DFT results

| Crystal | Symmetry | Case | observed | Theory | Remark | Result |
|---|---|---|---|---|---|---|
| Mo1 N2 Zr1 | P-3m1, trigonal | - | - | PET-OMat-S (machine-learned potential) | - | elastic modulus C44 183.1 GPa; polycrystalline Poisson's ratio ν (Hill average) 0.261; longitudinal sound velocity vl (polycrystalline) 7.552 km/s; polycrystalline transverse sound velocity 4.294 km/s; ΘD (elastic) 635.3 K |
| Ge5 Si7 | Cm, monoclinic | +0.5% (001) biaxial strain | - | DFT (PBEsol) | - | longest Ge bond length in the first coordination shell 2.468 Å |
| Ge1 Hf2 O8 Zr1 | Cm, monoclinic | - | - | DFT (r2SCAN) | doubtful | average electron effective mass 0.99 m_0 |
| ZnGeN2 | R3m | - | ZnGeN2 (Pna21): volume 11.40 Å³/atom (diffraction) | PET-OMAD-S (machine-learned potential) | - | volume per atom 11.5 A^3/atom |
| Mg2ZnCl6 | C2/m | - | - | PBE+D3(BJ) | - | lattice parameter a 6.223 Å; b-axis length 10.78 Å; unit-cell parameter c 6.211 Å; density 2.762 g cm⁻³; average nearest-neighbor distance 2.481 Å; angle between the a and c axes of the conventional cell 109.5 deg |
| Mo1 P2 Re1 | P-3m1, trigonal | - | - | DFT (PBE) | - | density 9.894 g cm⁻³; average nearest-neighbor distance 2.447 Å; lattice parameter a 3.248 Å; unit-cell parameter c 6.320 Å; avg. NN distance at the Re site (6 neighbors) 2.442 Å |
| CdCu4O5 | Cm | - | - | PET-OMat-S (machine-learned potential) | - | B0 95 GPa |
| CuPt-ordered In2PAs | R3m, rhombohedral | - | - | GFN1-xTB (tight binding) | - | volume per atom 27.2 A^3/atom |
| Ge3Si5 | Amm2 | +1.5% biaxial strain in the (001) plane | - | GFN1-xTB (tight binding) | - | volume per atom 23.2 A^3/atom |
| rock-salt ZrC | - | at a pressure of 15 GPa | ZrC (Fm-3m) at ambient pressure: zone-centre TO phonon 13 THz (zone-centre optical mode, TO and LO not distinguished) | DFT (PBE) | without LO-TO splitting | top zone-centre optical mode 474 1/cm |
| In2GaPAs2 | P3m1 | - | - | PET-OMat-S (machine-learned potential) | - | lowest optical phonon frequency at Γ (imaginary shown as negative) 40.63 1/cm |
| Nb1 O4 Ti1 | I-4m2, tetragonal | uniaxial strain ε = +1.6% along [110] | - | WC | - | N(E) within ~0.2 eV of EF 0.637 states/eV per atom; spin polarisation of the electronic states near the Fermi level 39.57 %; largest local magnetic moment (spin contribution) 0.315 μB; elastic strain energy 1.420 meV per atom; applied uniaxial stress (σ > 0 for tension) 2.092 GPa |